First-principles data

SevenNet-0 (machine-learned potential) gives B2 AuZn in Pm-3m a volume of 16.4 Å³ per atom. In experiments on it, the volume is 15.48 Å³/atom (diffraction).